According to rSCAN, the (11-20) surface of Al2NP (R3m) (6.9 Å film) has an electron affinity of 3.79 eV.

According to HSE06, the rhombohedral ordered Cs0.5K0.5Br(11-20) surface (No. 166) (5.0 Å thick) has an electron affinity of 1.35 eV.

According to PBEsol, the (110) surface of BSb (F-43m) (7.4 Å film) has an electron affinity of 4.66 eV.

According to LDA, the wurtzite boron phosphide(10-10) surface (13.9 Å thick) has an electron affinity of 4.71 eV.

According to PBEsol, the monoclinic Co2SbAsSe2(001) surface (No. 4) (17.4 Å thick) has an electron affinity of 4.57 eV.

According to PW91, the rock salt magnesium sulfide(110) surface (No. 225) (7.3 Å thick) has an electron affinity of 3.41 eV.

According to rVV10, a freestanding sheet of rhombohedral ordered InSe0.5S0.5 (No. 160) (number of layers: 4) (remark: doubtful) has an electron affinity of 5.09 eV.

According to MS2, the orthorhombic Ga2AlP3(010) surface (No. 44) (11.7 Å thick) has an electron affinity of 4.35 eV.

Measurements on SnSe2 (P-3m1) find an electron affinity of 5.18 eV (n-type). At the r2SCAN level, the (001) surface of SnSe2 (Fd-3m) (8.3 Å film) shows an electron affinity of 5.33 eV.

At the HSE06 level, a sheet of Sb3GaSe2S2Te2 (remark: doubtful) shows an electron affinity of 4.44 eV.

At the HSE06 level, Ge substituting for B in a sheet of BN (1 in 16) (remark: doubtful) shows an electron affinity of 3.57 eV.

At the HSE06 level, a sheet of MoSeTe (Pnma) (1 layer) shows an electron affinity of 3.66 eV.

At the r2SCAN+D4 level, the trigonal MgCd2Zn3O6(10-10) surface (No. 157) (15.3 Å thick) shows an electron affinity of 4.45 eV.

At the r2SCAN+rVV10 level, a freestanding sheet of skippenite (Bi2Se2Te) (number of layers: 3) shows an electron affinity of 4.78 eV.

At the PBE+D3 level, a sheet of gamma-In2S3 (P-3m1) (2 layers) shows an electron affinity of 5.97 eV.

Experimentally, the (100) surface of Ga2O3 (C2/m) has an electron affinity of 4 eV (single crystal, (100) face, photoemission spectroscopy). At the LDA level, the monoclinic gallium oxide(100) surface (5.9 Å thick) shows an electron affinity of 4.98 eV.

According to PBE, the germanium-I(110) surface (8.1 Å thick hydrogen-passivated film) has an electron affinity of 3.66 eV.

Experimentally, GaAs (F-43m) has an electron affinity of 4.07 eV (300 K). At the PBE level, the (11-20) surface of wurtzite GaAs (P63mc) (4.1 Å film) shows an electron affinity of 3.69 eV.

At the PBE level, the β-LiAsSe2(010) surface (8.1 Å thick) shows an electron affinity of 4.48 eV.

At the PBE+rVV10L level, the 2H-silicon carbide(10-10) surface (No. 186) (13.4 Å thick hydrogen-passivated film) shows an electron affinity of 2.37 eV.

At the PBEsol level, the monoclinic ordered Sr0.25Ca0.75O(010) surface (No. 12) (5.2 Å thick) shows an electron affinity of 1.79 eV.

At the PBE+D3(BJ) level, a sheet of 1T-HfSe2 (P-3m1) (3 layers) shows an electron affinity of 5.07 eV.

Measurements on Ta2O5 (phase not stated) find an electron affinity of 3.3 eV. At the PBE level, the (010) surface plane of orthorhombic Ta2O5 (tantalum pentoxide) (No. 65) (6.5 Å thick) shows an electron affinity of 3.56 eV.

At the PBEsol level, a freestanding sheet of Zr3Cl2F4 shows an electron affinity of 2.89 eV.

At the optB86b-vdW level, the (11-20) surface of Cd2MgS3 (P3m1) (4.1 Å film) shows an electron affinity of 3.84 eV.

As measured, GaN (wurtzite, P63mc) has an electron affinity of 4.1 eV (298 K). According to WC, the wurtzite gallium nitride(11-20) surface (11.1 Å thick) has an electron affinity of 3.97 eV.

According to r2SCAN, the rhombohedral InScO3(11-20) surface (No. 161) (10.8 Å thick) has an electron affinity of 4.25 eV.

According to PBE, the cristobalite-like germanium diselenide(110) surface (No. 122) (10.2 Å thick) has an electron affinity of 4.50 eV.

According to PBE, the rhombohedral GaAl3PAs3(11-20) surface (No. 160) (10.0 Å thick) has an electron affinity of 4.45 eV.

At the r2SCAN+D4 level, the orthorhombic In2AlP2Sb(010) surface (No. 44) (10.7 Å thick) shows an electron affinity of 4.14 eV.

According to RPBE, the trigonal InGaNAs(11-20) surface (No. 156) (5.4 Å thick) has an electron affinity of 4.38 eV.

At the rev-vdW-DF2 level, the (11-20) surface of PbSnSSe (R3m) (4.2 Å film) shows an electron affinity of 3.59 eV.